Computed values

- BeS3Zn2 [P3m1], +3% biaxial strain in the (10-10) plane: PET-OMat-S+D3(BJ) (machine-learned potential) lattice thermal conductivity at 300 K, averaged over x, y and z 15.46 W m⁻¹ K⁻¹, κph(300 K) perpendicular to the c axis 16.48 W m⁻¹ K⁻¹, c-axis lattice thermal conductivity at 300 K 13.40 W m⁻¹ K⁻¹, orientation-averaged phonon thermal conductivity at 300 K for isotopically pure material 16.34 W m⁻¹ K⁻¹
- B2 AgCd, +2.4% uniaxial strain along [111]: DFT-PBEsol (remark: doubtful) energy relative to the unstrained structure 2.965 meV atom⁻¹
- ordered TiPtGe0.5Si0.5 [P-4m2]: PET-OMAD-S (machine-learned potential) wavenumber of the lowest-lying optical phonon at the Brillouin zone centre (negative if imaginary) 104.9 cm-1
- CaAl2Si2-type As2BaMg2: DFT-PBEsol wavenumber of the lowest-lying optical phonon at the Brillouin zone centre (negative if imaginary) 91.93 cm-1, lattice thermal conductivity at 300 K, averaged over x, y and z 5.813 W m⁻¹ K⁻¹, κph(300 K) perpendicular to the c axis 6.215 W m⁻¹ K⁻¹, c-axis lattice thermal conductivity at 300 K 5.008 W m⁻¹ K⁻¹, orientation-averaged phonon thermal conductivity at 300 K for isotopically pure material 5.883 W m⁻¹ K⁻¹
- tantalum [Im-3m], +1% biaxial strain in the (001) plane: CHGNet 0.3.0 (machine-learned potential) energy relative to the unstrained structure 1.312 meV atom⁻¹, direction-averaged in-plane stress σip (positive for tension) 1.181 GPa
- antifluorite lithium telluride [Fm-3m]: DFT-r2SCAN average volume per atom 23.1 Å3/atom; vs measured: volume 22.93 Å³/atom (diffraction)
- rock salt barium selenide, at 1.5 GPa: DFT-PBEsol electron effective mass 0.38 m0
- C2HfSi [R3m], -2.4% biaxial strain in the (0001) plane: MACE-MPA-0 (machine-learned potential) energy relative to the unstrained structure 12.69 meV atom⁻¹, direction-averaged in-plane stress σip (positive for tension) -6.574 GPa
- molybdenum phosphide [P-6m2], at 8 GPa: DFT-PBEsol lattice parameter along the a axis 3.167 angstrom, unit-cell parameter c 3.154 angstrom, mass density 7.692 g/cc, average nearest-neighbor distance 2.415 angstrom, min. Mo–1NN distance 2.415 angstrom, maximum first-shell bond length around molybdenum 2.415 angstrom; vs measured: MoP (P-6m2) at ambient pressure: density 7.34 g/cm³; MoP (WC type, P-6m2) at ambient pressure: a = 3.23, c = 3.2 Å
- CHf2N [R3m]: DFT-r2SCAN average volume per atom 15.2 Å3/atom
- tantalum diarsenide [C2/m]: DFT-PBEsol avg. NN distance at the Ta site (11 neighbors) 2.839 angstrom
- CHfTiW [P-6m2]: DFT-PBE N(E) within ~0.2 eV of EF 0.948 states/eV per atom
- Mg2O3Zn [I4/mmm], +2.25% biaxial strain in the (001) plane: DFT-PBEsol average volume per atom 9.8 Å3/atom
- delta′-NbN [P63/mmc]: revPBE N(E) within ~0.2 eV of EF 0.210 states/eV per atom, average band velocity magnitude at EF 4.365 10⁵ m/s
- rock salt lanthanum monotelluride [Fm-3m]: DFT-PBEsol (remark: doubtful) intrinsic resistivity at 300 K 24.0 μΩ-cm; vs measured: resistivity 50 μΩ cm (NaCl type)
- Al5TaTiZr [P4/mmm]: DFT-r2SCAN mass density 5.646 g/cc, average nearest-neighbor distance 2.822 angstrom, lattice parameter along the a axis 3.992 angstrom, unit-cell parameter c 8.398 angstrom, avg. NN distance at the Zr site (12 neighbors) 2.893 angstrom
- zinc-blende InP [F-43m]: PET-MAD-S 1.6 (machine-learned potential) lattice thermal conductivity at 300 K, averaged over x, y and z 73.96 W m⁻¹ K⁻¹, orientation-averaged phonon thermal conductivity at 300 K for isotopically pure material 74.69 W m⁻¹ K⁻¹; vs measured: thermal conductivity 68 W/(m K) (zincblende, 298 K)
- Ge2TiV [P4/mmm]: DFT-PBEsol average volume per atom 16.0 Å3/atom
- epsilon-hafnium dihydride, -1.6% biaxial strain in the (001) plane: DFT-r2SCAN resistivity–mean free path product in the basal plane 18.23 10⁻¹⁶ Ω m², c-axis resistivity–mean free path product 17.27 10⁻¹⁶ Ω m², energy relative to the unstrained structure 2.912 meV atom⁻¹, direction-averaged in-plane stress σip (positive for tension) -3.037 GPa
- hcp Mg [P63/mmc], +1.5% biaxial strain in the (0001) plane, other dimensions held: EAM (force field) (remark: without LO-TO splitting) highest phonon wavenumber at q = 0 (without LO–TO splitting) 244 cm-1; vs measured: unstrained Mg (hcp, P63/mmc): highest zone-centre phonon 7.23 THz (290 K, Γ3+ mode, from force-constant fit to measured phonon data)
- NiSn2 [P-3m1]: DFT-PBE N(E) within ~0.2 eV of EF 0.489 states/eV per atom, average band velocity magnitude at EF 8.384 10⁵ m/s
- wurtzite AlN [P63mc], +2% biaxial strain in the (0001) plane: r2SCAN+rVV10 electron effective mass 0.30 m0
- ZnO [F-43m]: SCAN calculated direct band gap 1.060 eV; vs measured: band gap 3.27 eV (zinc blende)
- β′-AgMg, +4.5% biaxial strain in the (001) plane, other dimensions held: DFT (LDA) N(E) within ~0.2 eV of EF 0.279 states/eV per atom, average band velocity magnitude at EF 12.76 10⁵ m/s, energy relative to the unstrained structure 34.13 meV atom⁻¹, direction-averaged in-plane stress σip (positive for tension) 6.612 GPa